Computed values

According to RPBE, wurtzite BP [P63mc] (-0.5% biaxial strain in the (0001) plane) has a mean electron effective mass of 0.35 electron masses. In the lab, unstrained BP (zincblende, F-43m) shows an electron mass of 0.67 m_e (300 K).
According to DFT (r2SCAN), Cd2HfO4 [No. 55] (remark: doubtful) has a hole mass (harmonic mean over directions) of 1.237 m_e.
At the DFT-LDA level, AlLaO6PbTi [No. 129] (remark: doubtful: it includes the strain energy of another functional's geometry) shows a formation energy of -3.15 eV per atom.
According to GW (G₀W₀@PBEsol), anatase (titanium dioxide) ((001) biaxial strain, ε = +3%) has a computed smallest direct gap of 3.861 eV. When unstrained TiO2 (anatase, I41/amd) is measured, the smallest direct gap is 3.98 eV (experiment quoted from earlier work).
At the HSE03 level, rock-salt gallium nitride [No. 225] shows a computed band gap of 1.64 eV. In experiments on GaN (P63mc), the band gap is 3.4 eV (bulk).
At the DFT (PBEsol) level, In2AlP2Sb [Imm2] shows a computed band gap of 0.34 eV.
According to DFT (PBE), O6PbSc2Zr [No. 155] has a volume of 13.2 Å³ per atom.
At the DFT (PBEsol) level, an atomically thin sheet of BiSb3Se6 (biaxial in-plane strain ε = +1.5%) shows an energy relative to the unstrained cell of 3.318 meV/atom and a mean in-plane stress, positive in tension of 1.254 N/m.
According to GW (G₀W₀@PBE), Na3SbS4 [I-43m] has a computed smallest direct gap of 3.407 eV.
According to DFT (PBEsol), zinc germanium nitride [No. 160] (P = 7.5 GPa) has a lattice constant a of 3.139 Å, a lattice constant c of 15.54 Å, a density of 6.236 g/cm³, a mean distance to the nearest neighbour of 1.852 Å, a longest distance from N to its first shell of neighbours of 2.035 Å and a change in volume of -4.075 %.
At the DFT (PBE) level, AsBi4BrO4 [No. 12] (P = 0.5 GPa) shows a lattice constant a of 12.89 Å, a lattice constant b of 3.922 Å, a lattice constant c of 8.104 Å, a density of 8.830 g/cm³, a mean distance to the nearest neighbour of 2.443 Å and a shortest distance from Bi to its first shell of neighbours of 2.228 Å.
According to DFT (PBE), Co7Ge6Ti4 [No. 229] (P = 6 GPa) has a volume of 12.8 Å³ per atom.
According to PET-OMat-S (machine-learned potential), C3MoN3Ta5 [No. 156] (uniaxially strained by -2% along [11-20]) has a volume of 10.7 Å³ per atom.
According to rev-vdW-DF2, ordered W0.5Mo0.5S1.5Se0.5 [No. 156] (remark: doubtful) has a mean electron effective mass of 0.68 electron masses.
According to DFT (PBEsol), ordered Zr0.5Ti0.5N [No. 123] ((100) biaxial strain, ε = +2.25%) has a volume of 11.0 Å³ per atom.
According to DFT (r2SCAN), iron(III) tantalate [No. 109] has a largest spin moment on one atom of 4.110 μB. Experiment gives FeTaO4 (P42/mnm) an ordered moment of 2.96 μB (for Fe, 77 K).
At the EAM (force field) level, Ag3Al7Co4 [No. 156] (remark: doubtful: it relaxed to a cell whose proportions differ from the given one's by over 8%) shows a lowest optical phonon at the zone centre (negative if imaginary) of 22.11 cm⁻¹.
According to DFT (PBE), Ba2O6SnTi [No. 225] (+2% biaxial strain parallel to (001), zero out-of-plane strain) has a lowest optical phonon at the zone centre (negative if imaginary) of 102.6 cm⁻¹, a mean electronic relative permittivity of 5.450, a long-wavelength refractive index (mean over directions) of 2.334 and a birefringence (extraordinary less ordinary index) of 0.000.
According to DFT (r2SCAN), MoO9W2 [No. 164] (remark: doubtful) has a hole mass (harmonic mean over directions) of 1.679 m_e.
According to MACE-MPA-0 (machine-learned potential), ordered Cd0.4Hg0.6Se0.6Te0.4 [No. 160] has a volume of 33.3 Å³ per atom.
According to MACE-MPA-0 (machine-learned potential), IrNi7Ge2Si6 [Pm] (+1% biaxial strain in the (001) plane) has an energy relative to the unstrained cell of 1.748 meV/atom and a mean in-plane stress, positive in tension of 2.156 GPa.
According to revTPSS, Ba2BiO6Ta [No. 12] (remark: doubtful: it includes the strain energy of another functional's geometry) has an energy relative to the Fm-3m structure of -16.36 meV/atom.
At the DFT (PBE) level, ordered Mg0.25Cd0.25Zn0.5O [No. 99] (remark: doubtful: it includes the strain energy of another functional's geometry) shows a formation energy of -1.46 eV per atom.
According to DFT (PBE), CdO6Zn5 [No. 8] has a volume of 13.1 Å³ per atom.
According to DFT (PBEsol), Hf4N3 [No. 139] has a formation energy of -1.69 eV per atom.
According to PBE+D3(BJ), MoS8VW2 [No. 25] ((010) biaxial strain, ε = -0.75%) has a volume of 16.9 Å³ per atom.
According to PET-OMat-S (machine-learned potential), TiSn3S4Se4 [C2/m] (+2.4% uniaxial strain along [001]) has an energy relative to the unstrained cell of 2.655 meV/atom and a uniaxial stress, positive in tension of 1.398 GPa.
According to PBE+D3(BJ), SSeTa [No. 187] has an energy relative to the P63mc order of 6.905 meV/atom.
According to DFT (r2SCAN), O4TiV [No. 47] (remark: doubtful: it includes the strain energy of another functional's geometry) has a formation energy of -2.96 eV per atom.
At the MACE-MPA-0 (machine-learned potential) level, orthorhombic silver aluminate ((010) biaxial strain, ε = -2.4%) shows a volume of 13.0 Å³ per atom. Experiment gives unstrained AgAlO2 (Pna21) a volume of 12.73 Å³/atom (diffraction).
At the PBE+U level, F8K2MnV [No. 13] shows a net magnetic moment of 0.50 μB per atom.
According to DFT (r2SCAN), TiTaC2 [R-3m] (on the lattice of ZrTaC2) has a density of states within about 0.2 eV of the Fermi level of 0.323 states/eV per atom and a mean Fermi velocity of 6.496 10⁵ m/s.